DFT results

LiC (Immm); DFT-r2SCAN; a 3.610 Å; b 4.822 Å; cell length c 5.358 Å; calculated density 1.349 g/cm3; ⟨d_NN⟩ 1.723 Å [expt.: a = 3.652, b = 4.831, c = 5.434 Å (diffraction, on the paper's own axes), density = 1.3 g/cm³ (orthorhombic)]
WPb2 (P6222), on the lattice of WSn2; DFT-PBE; ⟨d_NN⟩ 2.922 Å; average distance from the Pb site to its 10 nearest neighbors 2.991 Å